Q: What does r²SCAN give for MgHfGa6 in #123?
A: The mass density is 7.575 g/cc, the mean nearest-neighbour (NN) spacing is 2.865 angstrom, the cell length a is 5.833 angstrom, the lattice constant c is 4.002 angstrom and the mean distance d_avg of the 12 nearest atoms from the Hf site is 2.899 angstrom.

Q: What does r²SCAN give for Si in Ia-3 (+0.5% biaxial strain in the (110) plane)?
A: The mass density is 2.526 g/cc, the mean nearest-neighbour (NN) spacing is 2.319 angstrom, the shortest Si–X distance (X in the first shell) is 2.319 angstrom, the longest Si–neighbour distance in the first coordination sphere is 2.402 angstrom and the strain component in the direction normal to (110) is -0.232 %.
As measured, Si (Si-III (gamma), cubic, Ia-3) has a density of 2.559 g/cm³ (metastable, after pressure release).

Q: What does r²SCAN give for MgTaPt2 in P4/mmm?
A: The mass density is 15.63 g/cc, the mean nearest-neighbour (NN) spacing is 2.778 angstrom, the cell length a is 2.880 angstrom, the lattice constant c is 7.622 angstrom and the mean distance d_avg of the 14 nearest atoms from the Pt site is 2.961 angstrom.

Q: What does r²SCAN give for Mg3PtZn3Ge2 in #189?
A: The mass density is 6.548 g/cc, the mean nearest-neighbour (NN) spacing is 2.604 angstrom, the cell length a is 6.580 angstrom, the lattice constant c is 4.122 angstrom and the mean distance d_avg of the 12 nearest atoms from the Zn site is 2.876 angstrom.

Task: estimate the r2SCAN+D3(BJ) result for Zr3SeS in #63.
Answer: mass density 6.291 g/cc, mean nearest-neighbour (NN) spacing 2.661 angstrom, cell length a 5.063 angstrom, length of lattice vector b 15.83 angstrom, lattice constant c 5.068 angstrom and Se–neighbour distance averaged over the 5 closest atoms 2.731 angstrom

Task: estimate the r²SCAN result for RbLi2InBr6 in #148.
Answer: mass density 3.477 g/cc, mean nearest-neighbour (NN) spacing 2.775 angstrom, cell length a 6.823 angstrom, lattice constant c 24.65 angstrom and Br–neighbour distance averaged over the 3 closest atoms 2.735 angstrom

Q: What does r²SCAN give for Mg2YZn3 in #123?
A: The mass density is 4.885 g/cc, the mean nearest-neighbour (NN) spacing is 2.864 angstrom, the cell length a is 3.331 angstrom, the lattice constant c is 10.22 angstrom and the mean distance d_avg of the 14 nearest atoms from the Zn site is 3.102 angstrom.

Task: estimate the GGA-PBEsol result for rock-salt BaSe in Fm-3m.
Answer: mass density 5.113 g/cc, mean nearest-neighbour (NN) spacing 3.275 angstrom, cell length a 6.550 angstrom and mean distance d_avg of the 6 nearest atoms from the Ba site 3.275 angstrom
When BaSe (Fm-3m) is measured, the density is 5.02 g/cm³ (cubic, 298 K) and a = 6.6 Å.

Task: estimate the HSE result for MnSc2S2Se2 in P1.
Answer: mass density 3.130 g/cc, cell length a 5.744 angstrom, length of lattice vector b 5.802 angstrom, lattice constant c 7.098 angstrom and mean distance d_avg of the 4 nearest atoms from the Sc site 2.508 angstrom

Task: estimate the r²SCAN result for Li2PdH6 in #225.
Answer: mass density 2.826 g/cc, mean nearest-neighbour (NN) spacing 1.782 angstrom, cell length a 6.671 angstrom and mean distance d_avg of the 12 nearest atoms from the Li site 2.359 angstrom

Q: What does r²SCAN give for yttrium monochloride (YCl) in #166?
A: The mass density is 3.533 g/cc, the mean nearest-neighbour (NN) spacing is 2.772 angstrom, the cell length a is 3.763 angstrom, the lattice constant c is 28.60 angstrom and the mean distance d_avg of the 3 nearest atoms from the Cl site is 2.772 angstrom.

Task: estimate the r²SCAN result for Mg2Cd3Te5 in #166.
Answer: mass density 6.182 g/cc, mean nearest-neighbour (NN) spacing 3.008 angstrom, cell length a 4.267 angstrom, lattice constant c 52.32 angstrom and mean distance d_avg of the 6 nearest atoms from the Te site 3.019 angstrom

Q: What does GGA-PBEsol give for Nb in R-3m?
A: The mass density is 8.804 g/cc, the mean nearest-neighbour (NN) spacing is 2.776 angstrom, the cell length a is 4.676 angstrom, the lattice constant c is 2.776 angstrom and the mean distance d_avg of the 8 nearest atoms from the Nb site is 2.834 angstrom.
In experiments on Nb (cubic, Im-3m), the density is 8.57 g/cm³ (298 K).

Q: What does r²SCAN give for MgHf3C4 in #221?
A: The mass density is 10.14 g/cc, the mean nearest-neighbour (NN) spacing is 2.317 angstrom, the cell length a is 4.635 angstrom and the mean distance d_avg of the 6 nearest atoms from the C site is 2.317 angstrom.

Q: What does r2SCAN+rVV10 give for Ca2SnI6 in #12?
A: The mass density is 4.356 g/cc, the mean nearest-neighbour (NN) spacing is 3.135 angstrom, the cell length a is 19.10 angstrom, the length of lattice vector b is 4.472 angstrom, the lattice constant c is 8.722 angstrom and the conventional unit-cell parameter β is 100.6 degrees.

Q: What does GGA-PBEsol give for CaAgI5Br in #1?
A: The mass density is 4.912 g/cc, the mean nearest-neighbour (NN) spacing is 2.774 angstrom, the cell length a is 4.560 angstrom, the length of lattice vector b is 7.435 angstrom, the lattice constant c is 8.699 angstrom and the mean distance d_avg of the 8 nearest atoms from the Ca site is 3.364 angstrom.

Q: What does r²SCAN give for HfScTi2P2 in #99?
A: The mass density is 6.497 g/cc, the mean nearest-neighbour (NN) spacing is 2.635 angstrom, the Sc–neighbour distance averaged over the 5 closest atoms is 2.721 angstrom and the Hf–neighbour distance averaged over the 5 closest atoms is 2.721 angstrom.

Task: estimate the r²SCAN result for TiZnIn2 in #123.
Answer: mass density 7.678 g/cc, mean nearest-neighbour (NN) spacing 2.959 angstrom, cell length a 4.237 angstrom, lattice constant c 4.131 angstrom and mean distance d_avg of the 12 nearest atoms from the Ti site 2.971 angstrom

Task: estimate the r²SCAN result for Rb2KTlI4 in #10.
Answer: mass density 4.038 g/cc, mean nearest-neighbour (NN) spacing 3.590 angstrom, cell length a 8.863 angstrom, length of lattice vector b 5.114 angstrom, lattice constant c 8.868 angstrom and conventional unit-cell parameter β 109.4 degrees

Task: estimate the r²SCAN result for LaRu2As2 in #139.
Answer: mass density 8.538 g/cc, mean nearest-neighbour (NN) spacing 2.600 angstrom, cell length a 4.175 angstrom, lattice constant c 10.96 angstrom and mean distance d_avg of the 5 nearest atoms from the As site 2.542 angstrom
As measured, it has a = 4.182, c = 10.59 Å (295 K, powder X-ray diffraction).

Q: What does r²SCAN give for CsScSeTe in #160?
A: The mass density is 4.895 g/cc, the mean nearest-neighbour (NN) spacing is 3.025 angstrom, the cell length a is 4.190 angstrom, the lattice constant c is 25.74 angstrom and the mean distance d_avg of the 6 nearest atoms from the Sc site is 2.866 angstrom.

Q: What does HSE give for lead dibromide (PbBr2) in #136?
A: The mass density is 5.221 g/cc, the mean nearest-neighbour (NN) spacing is 3.043 angstrom, the cell length a is 7.126 angstrom, the lattice constant c is 4.597 angstrom and the mean distance d_avg of the 6 nearest atoms from the Pb site is 3.044 angstrom.
In the lab, PbBr2 (Pnma) shows a density of 6.66 g/cm³.

Q: What does r²SCAN give for Cd2MgSTe2 in P3m1?
A: The mass density is 4.749 g/cc, the mean nearest-neighbour (NN) spacing is 2.673 angstrom, the cell length a is 4.451 angstrom, the lattice constant c is 10.93 angstrom and the mean distance d_avg of the 4 nearest atoms from the Mg site is 2.765 angstrom.

Task: estimate the GGA-PBEsol result for TiPdS2 in P-6m2.
Answer: mass density 5.294 g/cc, mean nearest-neighbour (NN) spacing 2.293 angstrom, cell length a 3.250 angstrom, lattice constant c 7.487 angstrom and mean distance d_avg of the 6 nearest atoms from the Ti site 2.393 angstrom

Task: estimate the r²SCAN result for Ba3CaSe4 in #65.
Answer: mass density 4.675 g/cc, mean nearest-neighbour (NN) spacing 3.186 angstrom, cell length a 9.176 angstrom, length of lattice vector b 12.96 angstrom, lattice constant c 4.586 angstrom and mean distance d_avg of the 6 nearest atoms from the Se site 3.245 angstrom

Task: estimate the HSE result for Ca2HfSe4 in #139.
Answer: mass density 4.895 g/cc, mean nearest-neighbour (NN) spacing 2.638 angstrom, cell length a 5.107 angstrom, lattice constant c 14.95 angstrom and mean distance d_avg of the 9 nearest atoms from the Ca site 3.394 angstrom

Task: estimate the r²SCAN result for TiNbGeC in P-6m2.
Answer: mass density 6.789 g/cc, mean nearest-neighbour (NN) spacing 2.298 angstrom, cell length a 3.133 angstrom, lattice constant c 12.97 angstrom and mean distance d_avg of the 12 nearest atoms from the Ge site 2.935 angstrom

Q: What does r²SCAN give for MgCdO2 in #122?
A: The mass density is 5.040 g/cc, the mean nearest-neighbour (NN) spacing is 2.028 angstrom, the cell length a is 4.865 angstrom, the lattice constant c is 9.392 angstrom and the minimum Cd–neighbor distance d_min is 2.212 angstrom.

Task: estimate the r²SCAN result for nickel disilicide (NiSi2) in #225 (ε_biax = +2% in the (001) plane).
Answer: mass density 4.822 g/cc, mean nearest-neighbour (NN) spacing 2.343 angstrom, shortest Ni–X distance (X in the first shell) 2.343 angstrom, longest Ni–neighbour distance in the first coordination sphere 2.343 angstrom and strain component in the direction normal to (001) -2.536 %
In the lab, unstrained NiSi2 (Fm-3m) shows a density of 4.83 g/cm³.

Task: estimate the r²SCAN result for MnFeSn2 in #225.
Answer: mass density 7.702 g/cc, mean nearest-neighbour (NN) spacing 2.900 angstrom, cell length a 6.696 angstrom and mean distance d_avg of the 8 nearest atoms from the Sn site 2.900 angstrom

Q: What does r²SCAN give for CaPdZnGa in #160?
A: The mass density is 5.641 g/cc, the mean nearest-neighbour (NN) spacing is 2.648 angstrom, the cell length a is 4.359 angstrom, the lattice constant c is 15.11 angstrom and the mean distance d_avg of the 10 nearest atoms from the Zn site is 2.873 angstrom.

Task: estimate the r²SCAN result for WMoRu5Cu in Amm2.
Answer: mass density 12.78 g/cc, mean nearest-neighbour (NN) spacing 2.654 angstrom, cell length a 4.317 angstrom, length of lattice vector b 5.460 angstrom, lattice constant c 9.355 angstrom and mean distance d_avg of the 12 nearest atoms from the Cu site 2.683 angstrom